First-principles data

crystal; space group; case; functional; result; experiment
ZnGeAsP; I2₁2₁2₁; -; r2SCAN; "phonon free energy Fph(50 K) 39 meV per atom; phonon free energy Fph(100 K) 35 meV per atom; phonon free energy Fph(200 K) 20 meV per atom; phonon free energy Fph(298 K) -6 meV per atom; phonon free energy Fph(600 K) -127 meV per atom; phonon free energy Fph(1000 K) -346 meV per atom"; -
MgCl₂·2H₂O; C2/m; -; r2SCAN+rVV10; volume per atom 12.2 Å³ per atom; volume = 12.65 Å³/atom (298 K, diffraction)
Be₈Na₆O₁₁; P1̄; conduction electrons; r2SCAN with spin–orbit coupling; "thermoelectric power at room temperature and a carrier density of 1e+18 cm⁻³ -424 μV K⁻¹; thermoelectric power at room temperature and a carrier density of 1e+19 cm⁻³ -232 μV K⁻¹; thermoelectric power at room temperature and a carrier density of 1e+20 cm⁻³ -79 μV K⁻¹"; -
ZrRuIrGa; F-43m; at 300 K; r2SCAN; "phonon thermal conductivity (κph) 11 W/(m K); lattice contribution to thermal conductivity in the isotopically pure limit 12 W/(m K); lattice thermal conductivity including grain-boundary scattering (100 nm grains) 7.9 W/(m K); lattice contribution to the thermal diffusivity 4.5 mm²/s; CV/V 2.52 MJ/(m³ K); Cv-weighted anharmonic phonon linewidth as % of frequency 0.45"; -
La₃NS₃; Pnma; -; r2SCAN; "rms displacement of La along the a axis at 298 K 0.093 Å; b-axis RMS displacement of La at 298 K 0.082 Å; root mean square atomic displacement (La, ∥ c, 298 K) 0.086 Å; rms displacement of N along the a axis at 298 K 0.095 Å; b-axis RMS displacement of N at 298 K 0.090 Å; root mean square atomic displacement (N, ∥ c, 298 K) 0.088 Å"; -
yttrium(III) telluride; C2/m; calculated at 600 K; r2SCAN+rVV10; "lattice thermal conductivity along the a axis within a single 100 nm grain 1.3 W/(m K); lattice thermal conductivity κL of an individual 100 nm crystallite along the b axis 1.2 W/(m K); intragrain lattice thermal conductivity along c for a grain size of 100 nm 1.1 W/(m K)"; -
NiNa₄TeO₆; P1̄; -; r2SCAN+U and HSE06; "frequency ω of the strongest infrared-active mode 401 cm-1; integrated molar absorption coefficient of the strongest IR band 864 km/mol; total IR intensity 4760 km/mol; highest longitudinal-optic (LO) polar mode frequency 700 cm-1"; -
Ta₃B₂; P4/mbm; calculated at 300 K; r2SCAN; "median mean free path Λ of thermal energy carriers 340 nm; κ-weighted median phonon speed 2.2 km s⁻¹; median phonon lifetime (heat-carrying modes) 140 ps"; -